Formula	Space group	Case	Functional	Remark	Cell volume per atom [A^3/atom]	observed
Co2GeSi	P21	-	PBEsol	-	11.2	-
trigonal HgCd3Te4	P3m1	-	Stillinger-Weber (force field)	-	33.9	-
tetragonal Rb5PBr2	P4/mmm	-	PET-MAD-S 1.6 (machine-learned potential)	-	59.6	-
rhombohedral NbTi3N4	R-3m	under biaxial strain of +1.5% in the (0001) plane	PBEsol	-	9.8	-
rhombohedral InB4AsSb4	R3m	-	AM05	-	20.2	-
SC16 GaAs	Pa-3	+3% biaxial strain in the (111) plane	LDA	-	21.3	unstrained GaAs (F-43m): volume 22.59 Å³/atom (diffraction)
rhombohedral ZnMgO2	R-3m	-	PBEsol	-	9.5	-
orthorhombic AlBN2	Amm2	under 4 GPa	MACE-MPA-0+D3(BJ) (machine-learned potential)	-	9.8	-
orthorhombic GaInPSb	Pmm2	-	PBEsol	-	26.8	-
TiSi2C2Sn	P3m1	-	rev-vdW-DF2	-	14.4	-
trigonal SnPtS3Se	P3m1	-	PBE+D3(BJ)	-	21.2	-
monoclinic Mo2WTiSe6Te2	Cm	-	PBE+D3(BJ)	-	21.1	-
tetragonal Hg4CsAs3	P4/mmm	-	PBE	doubtful	29.4	-
orthorhombic SiO2	Cmcm	under biaxial strain of +1% in the (100) plane	PBEsol	-	18.5	unstrained SiO2 (P3121): volume 12.58 Å³/atom (diffraction)
AgCoPdSn	Pm	-	PET-OMat-S (machine-learned potential)	-	16.4	-
tetragonal RuZrSr2O6	I4/m	under biaxial strain of +1.2% in the (001) plane	r²SCAN	-	13.3	-
Ni2Ga3	P-3m1	-	PBE	-	14.2	volume 13.89 Å³/atom (diffraction)
tetragonal LaMg7	P4/mmm	-	r²SCAN	-	25.0	-
In2GaAlP4	P1	Cm order with 46% unlike pairs	PBE+D3(BJ)	-	22.9	-
tetragonal SnNb2Pb3O9	P4mm	-	PBEsol	-	14.4	-
Li2AuAgSn2	P-6m2	+1% biaxial strain in the (0001) plane	LDA	-	18.7	-
monoclinic Ru6NbTa5	C2/m	under 4 GPa	PBEsol	-	15.3	-
tetragonal Cd2Y2KCsN4	I-42m	under biaxial strain of +1.6% in the (001) plane	PBEsol	-	23.7	-
orthorhombic Zr2SrPbO6	Amm2	-	SevenNet-0+D3(BJ) (machine-learned potential)	-	14.8	-
orthorhombic Al4P3As	Amm2	-	AM05	-	21.3	-
Pb2Si4CGe5	P3m1	at 6 GPa	r2SCAN+rVV10	-	19.6	-
GePbCSn	Pmm2	-	r²SCAN	doubtful: it relaxed to a cell whose proportions differ from the given one's by over 8%	23.4	-
GeSiO4	F-43m	-	r²SCAN	-	19.0	-
tetragonal TlAsGe2N4	I-4	under 4 GPa	MACE-MPA-0 (machine-learned potential)	doubtful: it relaxed to a cell whose proportions differ from the given one's by over 8%	13.9	-
Au	-	-	WC	-	17.1	volume 16.88 Å³/atom (293 K, diffraction)
hexagonal In2CO3	P6_3/mcm	-	r²SCAN	-	15.8	-
tetragonal SnMgS2	P4/nmm	under 2 GPa	rVV10	-	24.3	-